DFT results

Compound & Symmetry & System & Method & Remark & Result & lab value \\
\hline
AgHgLa2 & Fm-3m, No. 225 & - & optB86b-vdW & - & mean magnitude of the group velocity on the Fermi surface 3.702 10⁵ m/s & - \\
Ba2IrO4 & I4/mmm, No. 139 & - & PBEsol & - & formation energy from the elements -2.00 eV/atom & - \\
MnMo2Zr & F-43m, No. 216 & - & PET-OMat-S (machine-learned potential) & without LO-TO splitting & highest phonon wavenumber at q = 0 (without LO–TO splitting) 235 cm⁻¹ & - \\
Ti2Cr2N3 & I4/mmm & - & PBEsol & - & electronic density of states near the Fermi level (within about 0.2 eV) 0.575 states/eV per atom & - \\
FeIn4 & Im-3m, No. 229 & spins parallel & PBEsol & - & spin polarization near the Fermi level 20.23 %; highest spin moment of any atom 1.813 μ_B & - \\
Cu4NbPt & F-43m, No. 216 & +3.6% biaxial strain in the (001) plane & PBEsol & - & cell volume per atom 13.3 Å3/atom & - \\
CuNi2Se6 & C2/m, No. 12 & - & r2SCAN+D3(BJ) & - & cell volume per atom 18.2 Å3/atom & - \\
CdKO2Rb & I4mm, No. 107 & - & revTPSS & - & formation energy from the elements -1.03 eV/atom & - \\
Cl3GeRb & Pmn21, No. 31 & - & PET-MAD-S 1.6 (machine-learned potential) & - & cell volume per atom 29.8 Å3/atom & Cl3GeRb (P21/m): volume 30.86 Å³/atom (diffraction) \\
Cu2GeSe3 & Cc, No. 9 & - & r2SCAN & doubtful: so small a gap may close between the k-points & computed Eg 0.07 eV & band gap 0.81 eV (300 K, optical absorption edge) \\
AsBr2ClSr3 & P4/mmm, No. 123 & +0.5% biaxial strain in the (001) plane & LC-ωPBE & - & computed lowest direct band-gap energy E_dir 7.110 eV & - \\
HfRu3Ti & P4mm, No. 99 & - & PET-OMat-S (machine-learned potential) & - & cell volume per atom 15.7 Å3/atom & - \\